Computed values

Q: What does PBEsol give for KBrF<sub>2</sub> (C2/m)?
A: The highest zone-center phonon frequency of the computed cell is 459.0 cm⁻¹.

Task: estimate the PBEsol+DMFT result for BaPdO<sub>3</sub> (P6<sub>3</sub>mc) (+2.4% uniaxial strain along [11-20]).
Answer: largest long-lived d-shell local moment in the paramagnetic state 0.027 μ_B and largest instantaneous d-electron local moment 1.109 μ_B

Q: What does PBEsol give for PtPd<sub>2</sub>Zn (Pmmm)?
A: The 300 K lattice-scattering resistivity in the basal plane is 13.24 μΩ cm, the phonon-induced electrical resistivity in the c direction at room temperature is 11.98 μΩ cm, the electron-phonon coupling strength λ is 0.423 and the 300 K electron mean free path is 6.522 nm.

Q: What does HSE06 give for cubic ZrN (+4.5% shear strain between [001] and [110]) (remark: doubtful)?
A: The E(ε) − E(0) is 8.441 meV per atom.

Q: What does HSE06 give for TiGaB (P-6m2)?
A: The elastic stiffness coefficient c<sub>33</sub> is 266.7 GPa, the elastic stiffness coefficient c<sub>44</sub> is 129.8 GPa, the Voigt-Reuss-Hill Poisson ratio ν<sub>VRH</sub> is 0.246, the longitudinal sound velocity v<sub>l</sub> (polycrystalline) is 7.264 km s⁻¹, the isotropic aggregate V<sub>S</sub> is 4.216 km s⁻¹ and the elastic Debye temperature θ<sub>D</sub> is 607.1 K.

Task: estimate the HLE16 result for AuBiO<sub>4</sub> (I-4).
Answer: electron effective mass 0.85 m_e

Q: What does HSE06 give for stannite Ag<sub>2</sub>ZnSnS<sub>4</sub>?
A: The cell volume per atom is 23.2 A^3/atom.

Q: What does LDA give for SnAs<sub>3</sub> (Pmm2) (remark: doubtful)?
A: The average Fermi velocity is 6.031 10⁵ m/s.

Task: estimate the LDA result for S (Cmcm) (at 4 GPa).
Answer: cell volume per atom 18.7 A^3/atom
As measured, S (Fddd) at ambient pressure has a volume of 25.32 Å³/atom (diffraction).

Q: What does PBEsol give for Ag<sub>2</sub>HgSiS<sub>4</sub> (Pmn2<sub>1</sub>)?
A: The compression modulus is 66 GPa.

Q: What does r2SCAN give for Rb<sub>2</sub>ScInBr<sub>6</sub> (R-3)?
A: The formation energy per atom is -1.86 eV/atom.

Task: estimate the r2SCAN result for LaThSe<sub>4</sub>Cl<sub>4</sub> (C2).
Answer: DOS near E<sub>F</sub> (about ±0.4 eV) 0.128 states/eV per atom

Task: estimate the LDA result for CaSnSe<sub>2</sub> (R-3m).
Answer: electron effective mass 0.19 m_e

Task: estimate the r2SCAN result for Mg<sub>5</sub>Y<sub>3</sub> (I4/mmm).
Answer: room-temperature resistivity 39.7 μΩ cm

Q: What does HSE06 give for CdB<sub>2</sub>O<sub>4</sub> (Cccm)?
A: The computed direct band gap is 4.831 eV, the Hill-averaged shear modulus G<sub>H</sub> is 54.58 GPa, the VRH-averaged elastic modulus E is 143.6 GPa, the Voigt-Reuss-Hill Poisson ratio ν<sub>VRH</sub> is 0.316, the longitudinal sound velocity v<sub>l</sub> (polycrystalline) is 6.379 km s⁻¹ and the isotropic aggregate V<sub>S</sub> is 3.310 km s⁻¹.

Q: What does HSE06 give for Ta<sub>2</sub>WMo (P4mm)?
A: The computed band-gap energy is 0.00 eV.

Q: What does CHGNet 0.3.0 (machine-learned potential) give for SrZnCdF6 (P312) (-1% biaxial strain in the (0001) plane)?
A: The cell volume per atom is 16.0 A^3/atom.

Q: What does MACE-MPA-0 (machine-learned potential) give for ScInBiO<sub>2</sub> (I4mm) (-1.2% biaxial strain in the (001) plane) (remark: without LO-TO splitting)?
A: The maximum zone-center phonon frequency (no LO-TO splitting) is 552 cm⁻¹.

Q: What does PBEsol+DMFT give for beta-Nb<sub>2</sub>N?
A: The largest long-lived d-shell local moment in the paramagnetic state is 0.052 μ_B, the largest instantaneous d-electron local moment is 1.676 μ_B and the quasiparticle mass enhancement factor m*/m<sub>b</sub> is 1.098.

Task: estimate the PET-MAD-S 1.6 (machine-learned potential) result for Cs<sub>2</sub>CdGeCl<sub>6</sub> (Fm-3m).
Answer: Hill-averaged shear modulus G<sub>H</sub> 16.31 GPa, VRH-averaged elastic modulus E 41.73 GPa, elastic stiffness coefficient c<sub>11</sub> 58.84 GPa, elastic stiffness coefficient c<sub>12</sub> 17.79 GPa, elastic stiffness coefficient c<sub>44</sub> 13.99 GPa and Voigt-Reuss-Hill Poisson ratio ν<sub>VRH</sub> 0.279

Q: What does PET-OMat-S (machine-learned potential) give for FeCo2Pb (Fm-3m)?
A: The lowest ω<sub>opt</sub>(Γ) (< 0 if imaginary) is 144.0 cm⁻¹.

Q: What does MS-PBEl give for WRu<sub>4</sub>Al<sub>3</sub> (I4/mmm) (-1.5% uniaxial strain along [100])?
A: The DOS near E<sub>F</sub> (about ±0.2 eV) is 0.301 states/eV per atom.

Q: What does LDA give for CdBe<sub>3</sub>S<sub>3</sub>Se (Pmm2) (+3% uniaxial strain along [100])?
A: The cell volume per atom is 16.9 A^3/atom.

Q: What does PBEsol+DMFT give for VAgZn<sub>2</sub> (P4/mmm)?
A: The largest long-lived d-shell local moment in the paramagnetic state is 0.730 μ_B, the largest instantaneous d-electron local moment is 2.114 μ_B and the quasiparticle mass enhancement factor m*/m<sub>b</sub> is 1.590.